DFT results

Formula & Symmetry & System & Theory & Remark & Result & experimental value \\
\hline
Mo2S3Te & Pmm2 & - & HSE06 hybrid DFT & - & theoretical maximum gap around the Fermi energy 0.759 eV; theoretical HOMO-LUMO gap 0.759 eV & - \\
(10$\bar{1}$0)-oriented Pd$_6$Ge$_2$As surface & P$\bar{6}$2m, No. 189 & thickness t = 5.9 Å & r2SCAN+rVV10 & - & WF 4.66 eV & - \\
SrMgRh$_2$Ge$_2$ (strontium magnesium rhodium germanide) & P4mm, No. 99 & neutral vacant rhodium site, 24-atom supercell & HSE03 & - & average DOS within approximately ±0.4 eV of the Fermi level 0.359 states/eV per atom & - \\
elpasolite Cs2NaLaCl6 & Fm-3m & - & DFT (PBEsol) & - & cell volume per atom 32.4 Å3/atom & - \\
Ca$_2$Ir$_4$ZnGa$_3$ intermetallic & P$\bar{4}$m2, No. 115 & neutral interstitial hydrogen atom, 40-atom cell, chemical potentials of the pure elements & r2SCAN meta-GGA & - & defect formation energy -0.12 eV & - \\
RbKMgH4 & I4mm & - & DD-PBE0 & - & theoretical maximum gap around the Fermi energy 5.717 eV; theoretical HOMO-LUMO gap 5.717 eV & - \\
Ta$_5$Pt intermetallic & Cmmm, No. 65 & (1 0 0) surface plane, thickness t = 10.0 Å & DFT (PBEsol) & - & E$_{surf}$ 3.10 J/m2 & - \\
NiPS & P21/c & (010) surface, 8.2 Å film & r2SCAN meta-GGA & - & average DOS within approximately ±0.2 eV of the Fermi level 0.399 states/eV per atom & - \\
Zr$_3$Ti$_2$Pt$_3$ intermetallic & P6$_3$/mcm, No. 193 & neutral vacant platinum site, 32-atom cell, chemical potentials of the pure elements & DFT (PBEsol) & - & defect formation energy 4.21 eV & - \\
YSc$_4$AlN$_6$ (yttrium scandium aluminum nitride) & Cm, No. 8 & neutral yttrium-on-scandium antisite defect (site 2 of 4), 24-atom supercell & HSE06 hybrid DFT & - & theoretical maximum gap around the Fermi energy 1.210 eV; theoretical HOMO-LUMO gap 1.210 eV & - \\
A15 Nb3Pt & Pm-3n & Sr substituting for Nb, 1 in 24 & r2SCAN meta-GGA & - & substitution energy E$_{sub}$ 3.18 eV & - \\
Ga$_7$P$_3$As$_4$ & Imm2, No. 44 & neutral phosphorus-on-arsenic antisite defect (site 1 of 4), 28-atom supercell & DD-r2SCANH & - & theoretical maximum gap around the Fermi energy 1.966 eV; theoretical HOMO-LUMO gap 1.966 eV & - \\
UPdIn intermetallic & P$\bar{6}$2m, No. 189 & - & MACE-MPA-0 (machine-learned potential) & - & formation energy per atom -0.21 eV per atom & - \\
TiAgZn$_6$ intermetallic & P4/mmm, No. 123 & zinc-site lithium (next to 2 Ag, 2 Ti and 8 Zn), 1 in every 24 substituted & HSE06 hybrid DFT & - & average DOS within approximately ±0.4 eV of the Fermi level 0.292 states/eV per atom & - \\
ZnMgSiO$_4$ & C2/m, No. 12 & neutral vacant silicon site, 28-atom cell, chemical potentials of the pure elements & rMS-RPBEl & doubtful: it includes the strain energy of another functional's geometry & defect formation energy 12.19 eV & - \\
rock-salt tin(II) selenide & - & tin-site hafnium, Hf doping level: 3.7% & TPSSh & doubtful & total magnetic moment per cell 0.000 Bohr magnetons & - \\
ordered YTe$_{0.5}$Se$_{0.5}$ & R3m, No. 160 & selenium-site bromine, 1 in every 7 substituted & r2SCAN meta-GGA & - & substitution energy E$_{sub}$ 2.11 eV & - \\
Al$_6$P$_2$AsSb$_3$ & P3m1, No. 156 & neutral phosphorus-on-arsenic antisite defect, 48-atom cell, chemical potentials of the pure elements & MACE-MPA-0 (machine-learned potential) & - & defect formation energy -0.17 eV & - \\
Mn$_2$CoAl intermetallic & F$\bar{4}$3m, No. 216 & aluminum-site antimony, Sb doping level: 25% & r2SCAN meta-GGA & - & unit-cell parameter a 5.997 Å; ⟨d$_{NN}$⟩ (dopant site, 8-fold coordination) 2.670 Å; volume change per atom 4.658 % & - \\
Ca$_2$Ir$_3$RhP$_4$ (calcium iridium rhodium phosphide) & C222, No. 21 & phosphorus-site arsenic (site 1 of 3), 1 in every 12 substituted & HSE06 hybrid DFT & - & average DOS within approximately ±0.4 eV of the Fermi level 0.293 states/eV per atom & - \\
Sr$_2$Ir$_3$PtGa$_4$ intermetallic & P$\bar{4}$m2, No. 115 & - & HSE06 hybrid DFT & - & average DOS within approximately ±0.4 eV of the Fermi level 0.294 states/eV per atom & - \\
Ta$_4$Rh$_5$In intermetallic & P4/mmm, No. 123 & (1 0 1) surface plane, thickness t = 8.5 Å & DFT (PBEsol) & - & WF 4.24 eV & - \\
La$_{12}$AgAl$_3$ intermetallic & P4/mmm, No. 123 & neutral vacant lanthanum site (site 2 of 5), 32-atom supercell & r2SCAN meta-GGA & doubtful: the cell's symmetry or starting geometry may have kept it from a lower structure & average nearest-neighbor outward relaxation at the defect site -0.174 Å; maximum atomic displacement in the host lattice 0.268 Å & - \\
ordered Sn$_{0.8}$Ge$_{0.2}$Se$_2$ & C2/m, No. 12 & - & r2SCAN+D3(BJ) & - & theoretical direct band gap 0.727 eV & - \\
Rb2NbBr2I4 & C2/m & - & r2SCAN meta-GGA & - & average bond length from Rb to its 10 closest atoms 3.876 Å & - \\
NiBiO$_4$ (nickel bismuth oxide) & I4$_1$md, No. 109 & (1 1 0) surface plane, thickness t = 9.5 Å & r2SCAN meta-GGA & - & E$_{surf}$ 0.85 J/m2 & - \\
RbLiBr2 & Immm & - & r2SCAN+D3(BJ) & - & cell volume per atom 30.6 Å3/atom & RbLiBr2 (Cmcm): volume = 31.56 Å³/atom (diffraction) \\
ScRhAu$_2$ intermetallic & I$\bar{4}$m2, No. 119 & (1 0 0) surface plane, thickness t = 8.1 Å & DFT (PBEsol) & - & average DOS within approximately ±0.2 eV of the Fermi level 0.465 states/eV per atom & - \\
Cu$_3$Nb$_2$O$_8$ (copper niobium oxide) & P$\bar{1}$, No. 2 & copper-site boron (site 1 of 2), 1 in every 6 substituted & HSE06 hybrid DFT & not the ground state; doubtful: it includes the strain energy of another functional's geometry & substitution energy E$_{sub}$ -2.40 eV & - \\
TiCr2 & - & (10-10) film, about 8 Å thick & DFT (PBEsol) & - & unit-cell parameter a 4.827 Å; b-axis length 7.724 Å; ⟨d$_{NN}$⟩ 2.441 Å; geometric thickness (center to center of the outermost atoms) 6.862 Å & - \\
(1 0 0)-oriented B$_5$As$_3$Sb$_2$ surface & C2, No. 5 & thickness t = 7.8 Å & DFT-LDA & - & EA 4.99 eV & - \\
(0 0 1)-oriented Nb$_3$CN$_2$ surface & Immm, No. 71 & thickness t = 18.8 Å & r2SCAN meta-GGA & - & ⟨d$_{NN}$⟩ 2.148 Å; film thickness measured between the outermost atomic centers 17.32 Å; minimum nearest-neighbour distance 2.052 Å & - \\